Calculated properties

- tetragonal Ta<sub>4</sub>FeZn(101) slab (space group P4/mcc, #124), 7.8 Å film: DFT-HSE06 DOS near E<sub>F</sub> (about ±0.2 eV) 0.709 states/eV per atom
- Ir2Ni, (001) film, about 12 Å thick ({110} on the underlying cubic axes), with Rh for the outermost Ir: DFT-HSE06 calculated band gap 0.0 eV
- tetragonal In<sub>4</sub>AlP<sub>3</sub>Sb<sub>2</sub>(100) slab (space group I-4m2, #119), 4.3 Å film: DFT-r2SCAN specific surface energy 0.5 J m⁻²
- YTiNbIr2 (space group I-4m2), (100) surface, 8.6 Å film: DFT (LDA) E<sub>vac</sub> − E<sub>F</sub> 4.3 eV
- double perovskite Ba<sub>2</sub>FeWO<sub>6</sub> (space group Fm-3m, #225), substitutional copper impurity at the iron site (Cu<sub>Fe</sub>), 1 in 4: DFT-r2SCAN (remark: doubtful: the run may have ended in a false, metastable or unconverged electronic or spin state) DOS near E<sub>F</sub> (about ±0.4 eV) 0.230 states/eV per atom, spin polarization ratio near the Fermi energy -91.82 %
- L12 Fe<sub>3</sub>Ge: vdW-DF-cx cell volume per atom 12 Å3/atom [measured: Fe3Ge (P63/mmc): volume 12.21 Å³/atom (diffraction)]
- rhombohedral Ca<sub>3</sub>Ag<sub>2</sub>Zn<sub>7</sub> (space group R-3m, #166): DFT-HSE06 calculated band gap 0.0 eV
- tetragonal TaRuCo<sub>2</sub>(100) slab (space group I4/mmm, #139), 5.5 Å film: HISS DOS near E<sub>F</sub> (about ±0.2 eV) 0.689 states/eV per atom
- orthorhombic AgCu<sub>3</sub>Al<sub>12</sub> (space group Fmmm, #69), substitutional iron impurity at the copper site (Fe<sub>Cu</sub>) (next to 4 Ag and 8 Al), 1 in 6: DFT-PBEsol DOS near E<sub>F</sub> (about ±0.4 eV) 0.348 states/eV per atom
- monoclinic TiZr<sub>2</sub>TaSe<sub>8</sub> (space group C2/m, #12), substitutional bromine impurity at the selenium site (Br<sub>Se</sub>) (site 1 of 4), 1 in 16: r2SCAN+D3(BJ) DOS near E<sub>F</sub> (about ±0.4 eV) 0.294 states/eV per atom
- Cs2CaCd2Te4 (space group P-1), Ba substituting for Cs, 1 in 8: DFT-r2SCAN energy of substitution 0.1 eV
- γ-calcium sulphate (space group P6<sub>4</sub>22, #181), neutral sulfur self-interstitial (S<sub>i</sub>), 54-atom cell: DFT-HSE06 calculated largest E<sub>g</sub> near the Fermi energy 4.581 eV, calculated electronic gap between occupied and empty levels 4.581 eV
- tetragonal LaY<sub>4</sub>Ag(110) slab (space group P4/mmm, #123), 10.1 Å film: DFT-r2SCAN specific surface energy 0.9 J m⁻²
- monoclinic Y<sub>8</sub>Ag<sub>2</sub>Ga (space group C2/m, #12): DFT-r2SCAN a-axis length 17.94 Å, cell length b 5.205 Å, c lattice constant 6.932 Å, mass per unit volume 5.375 g/cm^3, avg. NN distance r<sub>NN</sub> 2.928 Å, conventional unit-cell parameter β 107.9 degrees
- monoclinic K<sub>2</sub>ThAu<sub>2</sub>Te<sub>4</sub> (space group C2/m, #12), neutral gold-on-thorium antisite (Au<sub>Th</sub>), 36-atom cell: DFT-r2SCAN calculated largest E<sub>g</sub> near the Fermi energy 0.761 eV, calculated electronic gap between occupied and empty levels 0.000 eV
- monoclinic Zn<sub>2</sub>Ge<sub>2</sub>P<sub>3</sub>As (space group C2, #5): DFT-r2SCAN polycrystalline shear modulus in the Voigt-Reuss-Hill approximation 52.82 GPa, VRH Young's modulus 130.5 GPa, highest Gamma-point phonon wavenumber of the calculated cell 386.7 cm-1, Hill-averaged Poisson ratio 0.235, polycrystalline longitudinal sound velocity 5.823 km/s, isotropic aggregate V<sub>S</sub> 3.427 km/s
- Y8PtSe3S4 (space group R-3m), neutral B interstitial, 32-atom cell: DFT-r2SCAN largest displacement of a host atom 0.297 Å
- Ag<sub>6</sub>Al, slab cut parallel to the (101) plane, about 9 Å thick ({771} on the underlying cubic axes), with Au for the outermost Ag: DFT-PBEsol (remark: doubtful) DOS near E<sub>F</sub> (about ±0.2 eV) 0.310 states/eV per atom
- Hf2Ta2CN3 (space group P-3m1), (11-20) surface, 4.6 Å film: DFT-r2SCAN specific surface energy 2.8 J m⁻²
- cubic TaMn<sub>2</sub>Si (space group Fm-3m, #225): PBEsol+SOC DOS near E<sub>F</sub> (about ±0.2 eV) 0.833 states/eV per atom, largest atomic spin magnetic moment 0.538 μB, maximum magnitude of the site-projected orbital moment 0.015 μB
- rhombohedral Rb<sub>2</sub>Sn<sub>2</sub>O<sub>3</sub> (space group R-3m, #166), substitutional bismuth impurity at the tin site (Bi<sub>Sn</sub>), 25% Bi: DFT (LDA) (remark: doubtful) net spin magnetic moment per cell 0.000 μB, largest atomic spin magnetic moment 0.000 μB
- trigonal In<sub>2</sub>AlPSb<sub>2</sub> (space group P3m1, #156): HISS calculated largest E<sub>g</sub> near the Fermi energy 0.317 eV, calculated electronic gap between occupied and empty levels 0.317 eV
- tetragonal LaCoGeN (space group P4/nmm, #129), neutral interstitial oxygen (O<sub>i</sub>), 32-atom cell, from the pure elements: DFT-HSE06 (remark: doubtful: it includes the strain energy of another functional's geometry) defect formation energy -1.8 eV
- tetragonal ordered ScP<sub>0.5</sub>As<sub>0.5</sub> (space group P4/mmm, #123), substitutional antimony impurity at the arsenic site (Sb<sub>As</sub>), 1 in 8: PET-MAD-S 1.6 (machine-learned potential) energy of substitution 1.5 eV
- ordered Ba<sub>0.5</sub>Sr<sub>0.5</sub>F, slab cut parallel to the (11-20) plane, about 9 Å thick (on the ordered crystal's own axes), with Ca for the outermost Ba: rev-vdW-DF2 calculated band gap 0.0 eV
- beta-W-type Nb<sub>3</sub>In, substitutional scandium impurity at the niobium site (Sc<sub>Nb</sub>), 1 in 24: DFT-r2SCAN DOS near E<sub>F</sub> (about ±0.4 eV) 1.099 states/eV per atom
- rhombohedral HgZn<sub>5</sub>Te<sub>6</sub> (space group R3, #146): TM calculated largest E<sub>g</sub> near the Fermi energy 1.105 eV, calculated electronic gap between occupied and empty levels 1.105 eV
- monoclinic CoPdPt<sub>2</sub>Cu<sub>10</sub> (space group Pm, #6): DFT-HSE06 (remark: doubtful: it includes the strain energy of another functional's geometry) energy of mixing ΔE<sub>mix</sub> (reference states: CoPtCu<sub>5</sub> and PdPtCu<sub>5</sub>, both in space group R3m) -21.00 meV per atom
- Mg2HfO4 (space group C2/m), (100) surface, 15.8 Å film: DFT (LDA) electron affinity χ 2.6 eV
- tetragonal LaPdGeN(100) slab (space group P4/nmm, #129), 7.9 Å film: DFT-HSE06 DOS near E<sub>F</sub> (about ±0.2 eV) 0.358 states/eV per atom
- rhombohedral FrLuS<sub>2</sub>(11-20) slab (space group R-3m, #166), 4.0 Å film: sX-LDA electron affinity χ 2.3 eV
- triclinic PdPtSe<sub>2</sub>O<sub>6</sub> (space group P-1, #2): rev-vdW-DF2 hole effective mass (harmonic mean over directions) 2.418 m_0, polycrystalline shear modulus in the Voigt-Reuss-Hill approximation 14.18 GPa, VRH Young's modulus 36.69 GPa, highest Gamma-point phonon wavenumber of the calculated cell 731.5 cm-1, Hill-averaged Poisson ratio 0.294